GaAl4P5 (I-4), (100) surface, 17.4 Å film by PBEsol+D3(BJ) -> electron affinity 4.72 eV
VMoO5 (P4/n), sheet, 1 layer by rVV10 -> ionization potential 5.91 eV
WMo (P21/m), (001) surface, 5.2 Å film by EAM (force field) -> surface energy 2.48 J/m²
zinc-blende CdTe (F-43m) by vdW-DF-cx -> bulk modulus 41 GPa [measured: bulk modulus = 42 GPa (zincblende, powder, high-pressure XRD)]
BaSn2Zn2 (P4/nmm, tetragonal), (1 0 0) slab, 7.1 Å thick by DFT-PBEsol -> mean distance to the nearest neighbour 2.880 Å, distance between the film's outermost nuclei 5.085 Å, shortest distance between two atoms 2.647 Å
IrCu2Al3 (Cmmm) by optB88-vdW -> calculated band gap 0.00 eV
Si3GeO8 (C2) by RPBE -> calculated widest gap near the Fermi level 4.823 eV, calculated gap between filled and empty levels 4.823 eV
In2SSe (R3m, rhombohedral), two-dimensional crystal, 4-layer stack by r2SCAN+D3(BJ) (remark: doubtful) -> ionization potential 5.78 eV
Bi4CaCdO12 (Pm, monoclinic) by mBJ -> hole mass (harmonic mean over directions) 2.301 m_e
CdSeTeZn (R3m, rhombohedral), (11-20) slab, 8.4 Å thick by DFT (LDA) -> electron affinity 4.13 eV
delafossite CuLaO2, neutral vacancy on the Cu sublattice (V_Cu), biaxially strained by -1.5% in the (0001) plane (ordered-cell indices), supercell of 28 atoms by DFT-PBE -> mean outward shift of the defect site's first shell of neighbours 0.174 Å, largest shift of a host atom 0.174 Å
NSc (I4/mmm, tetragonal), Si substituting for N (Si_N), -3% biaxial strain in the (001) plane, 1/16 doping by DFT-PBE (remark: doubtful) -> net spin moment of the cell 0.415 μB, largest spin moment on one atom 0.075 μB
Be2CdSe3TeZn (Pmm2, orthorhombic) by SevenNet-l3i5 (machine-learned potential) -> transverse speed of sound in a polycrystal 2.166 km/s, elastic Debye temperature 252.8 K
CdI2-type FeBr2 (P-3m1), sheet, 2 layers by DFT-PBE -> density of states within about 0.2 eV of the Fermi level 1.056 states/eV per atom, spin polarisation near the Fermi level -100 %, largest spin moment on one atom 3.363 μB
CuMg2 (Fddd, orthorhombic), (0 1 0) slab, 4.5 Å thick by DFT-PBEsol (remark: doubtful) -> density of states within about 0.2 eV of the Fermi level 0.507 states/eV per atom
Ge2NiRu (Pmn21, orthorhombic) by DFT-PBE -> energy of formation -0.30 eV per atom